Calculations on CuNiTe in F$\bar{4}$3m, #216 ((001) biaxial strain, ε = -1%) with rMS-RPBEl yield a volume of 16 Å³/atom.

With Stillinger-Weber (force field), we obtain for Cd3Zn2STe4 in R3m a volume of 30 Å³/atom.

With WC, we obtain for rock-salt strontium oxide in Fm$\bar{3}$m, #225 ((110) biaxial strain, ε = -2.4%) a volume of 16 Å³/atom. As measured, unstrained SrO (Fm-3m) has a volume of 14.99 Å³/atom (diffraction).

Calculations on AlFe$_2$ in I4/mmm, #139 with PET-OMat-S (machine-learned potential) yield a volume of 12 Å³/atom.

Calculations on Al$_3$In$_2$P$_4$As in R3m, #160 with BLYP yield a volume of 25 Å³/atom.

With PBEsol, we obtain for SrAuBi in F-43m a volume of 29 Å³/atom. Measurements on SrAuBi (P63/mmc) find a volume of 28.80 Å³/atom (diffraction).

Calculations on rhodium aluminide in P4/mmm, #123 with SOGGA yield a volume of 13 Å³/atom.

Calculations on InBa$_2$O$_3$Br in P4/nmm, #129 ((001) biaxial strain, ε = +2%) with PBEsol+D3(BJ) yield a volume of 20 Å³/atom.

With LDA, we obtain for PtCa$_2$N$_2$ in I4/mmm, #139 a volume of 15 Å³/atom.

Calculations on Al$_3$GaAs$_2$Sb$_2$ in P3m1, #156 with PBEsol+D3(BJ) yield a volume of 26 Å³/atom.

With SevenNet-0 (machine-learned potential), we obtain for InAgAuPd in I$\bar{4}$m2, #119 ((100) biaxial strain, ε = -3.6%) a volume of 18 Å³/atom.

Calculations on Ni2AuIn in P4/mmm with LAK yield a volume of 15 Å³/atom.

Calculations on Rb2YbCl4 in I4/mmm with PBEsol yield a volume of 33 Å³/atom.

Calculations on tetragonal strontium hafnate in I4/mcm, #140 with PET-OMAD-S+D3(BJ) (machine-learned potential) yield a volume of 13 Å³/atom.

With r2SCAN+SOC, we obtain for Zn$_2$AuMgSe$_4$ in I$\bar{4}$2m, #121 ((001) biaxial strain, ε = +1.2%) a volume of 24 Å³/atom.

With PET-MAD-S 1.6 (machine-learned potential), we obtain for InB3As2SbP in Pm a volume of 19 Å³/atom.

With SevenNet-0 (machine-learned potential), we obtain for VCdCu$_2$S$_2$Se$_2$ in Fmm2, #42 a volume of 22 Å³/atom.

Calculations on ordered Sn$_{0.375}$Ge$_{0.625}$ in P$\bar{4}$m2, #115 ((110) biaxial strain, ε = -1.5%) with HSE06 yield a volume of 27 Å³/atom.

Calculations on LuMoO4Cl in P-1 (+2% biaxial strain in the (001) plane) with PET-OMat-S (machine-learned potential) yield a volume of 17 Å³/atom.

Calculations on TiGeTe in P4/nmm, #129 with PBEsol yield a volume of 19 Å³/atom.

Calculations on lanthanum niobate in Cmc2$_1$, #36 with SevenNet-0 (machine-learned potential) yield a volume of 14 Å³/atom. Measurements on LaNbO4 (C2/c) find a volume of 13.95 Å³/atom (diffraction).

With PET-OMAD-S (machine-learned potential), we obtain for PtAg3 in P4/mmm a volume of 16 Å³/atom.

Calculations on HfGe2 in Cmcm (+0.75% biaxial strain in the (001) plane) with r2SCAN yield a volume of 18 Å³/atom. Experiment gives unstrained HfGe2 (Cmcm) a volume of 18.03 Å³/atom (diffraction).

With r2SCAN, we obtain for Al$_3$Ga$_2$InSb$_6$ in P3m1, #156 (at p = 4 GPa) a volume of 28 Å³/atom.